First-principles data

[GW (G0W0 from r2SCAN)] scheelite-type SrMoO4 (I41/a): calculated Eg = 6.1 eV
[GFN1-xTB (tight binding)] cubic ordered InSb0.25As0.75 (Pm-3m): V/N = 21 Å^3/atom
[rVV10] monoclinic Ga2InAlO6 (Cm): electron effective mass = 0.23 m0
[r2SCAN+SOC] cubic PbRb2Cl6 (Fm-3m): V/N = 30 Å^3/atom [experimental value: volume 29.63 Å³/atom (diffraction)]
[r2SCAN+D3(BJ)] monoclinic PtSn2NbS8 (P2/m): lowest q = 0 optical phonon frequency ν_opt (minus sign if imaginary) = -48.77 1/cm
[PET-MAD-S 1.6 (machine-learned potential)] orthorhombic CuAuCa2 (Amm2): V/N = 24 Å^3/atom
[AM05] monoclinic Fe2Cu4SiGeS8 (Pm): net magnetization = 0.5 μB per atom
[DFT (PBEsol)] cubic BN (F-43m), -1% uniaxial strain along [001]: calculated Eg = 4.1 eV [experimental value: unstrained BN (cubic, F-43m): band gap 6.0 eV (uncertainty 0.5 eV, X-ray emission spectra)]
[mBEEF] tetragonal CuMg2Si2 (P4/mbm): V/N = 16 Å^3/atom
[HSE06+D3(BJ)] 3R-MoSe2: calculated Eg = 1.4 eV [experimental value: MoSe2 (3-layer polytype, R3m): optical gap 1.51 eV (nanostructure, 2 layers, photoluminescence)]
[r2SCAN meta-GGA] tetragonal CdAg2SiSe4 (I-42m): harmonic mean of the directional hole effective masses = 0.751 m0
[DFT (PBEsol)] tetragonal Li2ScSb (P4/mmm): density = 3.852 g/cm^3, average nearest-neighbor distance = 2.920 Å, lattice parameter a = 4.129 Å, c = 4.566 Å, Li-site bond length averaged over the 12 nearest neighbours = 3.025 Å